Simulation summary

| Crystal | Symmetry | System | measured | Theory | Remark | Result |
|---|---|---|---|---|---|---|
| Ga$_{3}$InAs$_{2}$Sb$_{2}$/InAs (cation first, ε = −0.5% in InAs) | - | - | - | HSE06 with PBE spin-orbit shift and PBE potential alignment | positive if it keeps its carrier in the second material | VB offset -0.360 eV; conduction band edge offset 0.182 eV |
| −1%-strained AlIn$_{3}$Sb$_{4}$ | - | - | - | golden rule with model ε(q) on k·p from HSE with spin-orbit coupling, exact exchange interpolated by composition | - | log10 of the phononless electron Auger coefficient -28.74 cm⁶/s; log₁₀ of the direct h-h-e Auger–Meitner coefficient C$_{p}$ -28.53 cm⁶/s |
| monoclinic MgScAlO$_{4}$ | P2/m | - | - | PBE | - | net magnetic moment μ 0.00 μ_B/atom |
| orthorhombic CsLiSO$_{4}$ | Pnma | - | - | G0W0 from r²SCAN | - | smallest direct quasiparticle gap from G0W0 on top of r2SCAN 8.94 eV; ΔE$_{g}$ (direct minus fundamental, G0W0 from r²SCAN) 0.00 eV |
| Zr$_{2}$AlN MAX phase | - | - | - | r²SCAN+rVV10 | - | volume 16.3 Å3/atom |
| MoS2: monolayer MoS2 with 1 Mo and 2 S removed, structure f53725 | - | - | - | PBEsol | - | energy difference ΔE with respect to the starting configuration 1.57 eV |
| hexagonal ZrBe$_{2}$ | P6/mmm | - | - | r²SCAN | - | calculated E$_{g}$ 0.00 eV |
| HgMoO4 | C2/c | - | volume 13.58 Å³/atom (diffraction) | r²SCAN+D4 | - | volume 13.6 Å3/atom |
| cubic Cs$_{2}$NaTlF$_{6}$ | Fm-3m | - | - | r²SCAN | - | electron effective mass 0.85 m_e |
| witherite (BaCO$_{3}$) | Pnma | - | - | r²SCAN | - | calculated E$_{g}$ 5.00 eV |
| delafossite AgLuO2 | R-3m | (01-15) surface | - | r²SCAN | - | specific surface energy 1.08 J m⁻² |
| tetragonal Re$_{5}$Si$_{3}$ | I4/mcm | (101) surface plane | - | r²SCAN | - | specific surface energy 1.85 J m⁻² |